## Na4Ac3NpS8 (R-3m)
r²SCAN+rVV10 results
electron mass m* in the basal (ab) plane: 0.49 m_0
c-axis electron effective mass: 0.77 m_0

## Ba4LaRu3O12 (C2/m)
r2SCAN results
principal EFG component V_zz at the La site: -7.66 ×10²¹ V/m²
(V_xx − V_yy)/V_zz at the La site: 0.29
La NQCC (absolute value): 38.1 MHz
highest La NQR frequency: 8.10 MHz

## Y2Pt4In3Si (P-4m2)
r2SCAN results
modulus of rigidity: 26.0 GPa
E-modulus: 72.9 GPa
Poisson's ratio: 0.40
mass per unit volume: 10.8 g/cm³
inverse volume compressibility: 121 GPa
universal elastic anisotropy (A_U): 1.1

## Ba4Y2Cu6O13 (Fmmm)
r²SCAN+U results
mean atomic volume: 14.1 Å^3/atom
observed: Ba4Y2Cu6O13 (Pmmm): volume 14.02 Å³/atom (diffraction)

## Cd2RuF8 (C2/m)
r2SCAN results
4d orbital population per Cd atom (occupied states): 9.9
occupied Cd 4d band center relative to the valence band maximum: -7.26 eV
4d orbital population per Ru atom (occupied states): 5.5
occupied Ru 4d band center relative to the valence band maximum: -3.93 eV
2p orbital population per F atom (occupied states): 5.6
occupied F 2p band center relative to the valence band maximum: -4.55 eV

## C10H18MgN12O6 (P-1)
r²SCAN+rVV10 shifted to the HSE06 gap results
n(0): 1.75
clamped-ion dielectric permittivity ε(∞): 3.07
refractive index n (λ = 589 nm): 1.80
double refraction at long wavelengths: 0.465
birefringence Δn at 589 nm: 0.538
Abbe coefficient: 20

## Ag2ScInO4 (P-3m1)
HSE06 results
computed minimum direct energy gap: 3.13 eV
computed SOC-corrected band gap: 2.17 eV

## KCa2Br5 (Immm)
r²SCAN+rVV10 results
mean atomic volume: 30.7 Å^3/atom

## La3Ni2Ge4 (C2/m)
r2SCAN results
remark: metallic, and in good metals electrons carry most of the heat
Pugh's ductility index (B/G): 1.88
longitudinal sound velocity: 4.62 km/s
transverse sound velocity: 2.57 km/s
mean sound speed: 2.87 km/s
Debye temp.: 304 K
glass limit of κ_lat: 0.69 W/(m·K)

## ZnFeSnO4 (Imma)
r²SCAN+U shifted to the HSE06 gap results
a-axis refractive index at 589 nm: 2.05
refractive index for 589 nm light polarised parallel to the b-axis: 2.09
real part of the refractive index for E ∥ c at 589 nm: 2.08

## SrIr2Al3 (Cmcm)
r2SCAN results
remark: metallic, and in good metals electrons carry most of the heat
Pugh's ductility index (B/G): 2.13
longitudinal sound velocity: 4.73 km/s
transverse sound velocity: 2.54 km/s
mean sound speed: 2.84 km/s
Debye temp.: 317 K
glass limit of κ_lat: 0.77 W/(m·K)

## Tl2BiSbS4 (Imma)
r²SCAN+rVV10 results
reflectance at 450 nm: 55 %
reflectance at 550 nm: 48 %
reflectance at 633 nm: 45 %
reflectance at 650 nm: 45 %